We ran Boltzmann equation in r2SCAN+U on In2V2O7 [C2/m] (remark: without scattering by spins) and found that its ratio of maximum to minimum directional lattice thermal conductivity at 300 K from the Boltzmann transport equation with r2SCAN+U is 1.08, its minimum over directions of the lattice thermal conductivity κl at 300 K from Boltzmann transport using r2SCAN with a Hubbard U correction is 4.34 W/(m·K), its orientation-averaged phonon thermal conductivity at T = 300 K from r²SCAN+U Boltzmann transport calculations is 4.49 W/(m·K) and its average lattice thermal conductivity at 300 K for a grain size of 20 nm (r2SCAN+U) is 2.35 W/(m·K).
We ran r²SCAN on Hf3ZrO [C2/m] and found that its logarithmic average phonon frequency ω_log in r2SCAN is 14.9 meV and its λ⟨ω²⟩ is 122 meV².
When Ba₄Nb₂WO₁₂ [R3m] is calculated with r²SCAN, the formation energy per atom is -3.10 eV per atom.
When Ca₂VO₃ [P3̄m1] is calculated with r2SCAN+U, the V/N is 12.3 Å³ per atom.
We ran r2SCAN with independent particles and HSE06's gap, at 589 nm on rubidium pentafluoroantimonate(III) [Cmcm] (gap: HSE06, wavelength: 589, thickness: 500) and found that its refractive index at 589 nm (for photon energies below the direct gap) is 1.54 and its birefringence Δn at 589 nm for a photon energy below the direct gap is 0.056.
We ran GGA-PBEsol on Ta₂BC [Cmcm] and found that its density is 14.29 g/cm^3, its ΔE vs. competing phases is 34 meV per atom and its total DOS at the Fermi energy is 0.33 per eV per atom.
We ran r²SCAN on the Pd₁₃Te₃(110) surface [Fd3̄m] and found that its γ_surf is 1.05 J m⁻².
When IrSbSe₄ [C2/m] is calculated with r2SCAN+rVV10, the magnetic moment per atom is 0.00 μ_B/atom.
We ran r²SCAN on RbLaS₂ [R3̄m] and found that its computed bandgap is 3.00 eV. In experiments on RbLaS2 (R-3m), the optical gap is 3.84 eV (at room temperature, from photoluminescence excitation spectra, on an Eu-doped single crystal).
When TiMoN2 [Pmmn] is calculated with r²SCAN, the TDDFT absorption depth at 30.4 nm is 10.5 nm, the TDDFT absorption depth at 58.4 nm is 4.7 nm, the 30.4 nm reflectivity calculated with time-dependent DFT is 1.34 % and the 58.4 nm reflectivity calculated with time-dependent DFT is 23.2 %.
When BaSiP2 [C2/c] is calculated with phonons at Γ and the response to a field (r2SCAN+rVV10), the static dielectric constant εs (AMSET input) is 21.7 and the effective polar optical phonon energy is 17 meV.
We ran an independent-particle absorption spectrum (r2SCAN+rVV10, shifted to HSE06's gap) on stannite CuZn₂GaSe₄ and found that its computed absorption onset offset E_onset − Eg is 0.07 eV, its birefringence value (Δn) at λ = 589 nm is 0.066 and its real refractive index (589 nm) is 2.93.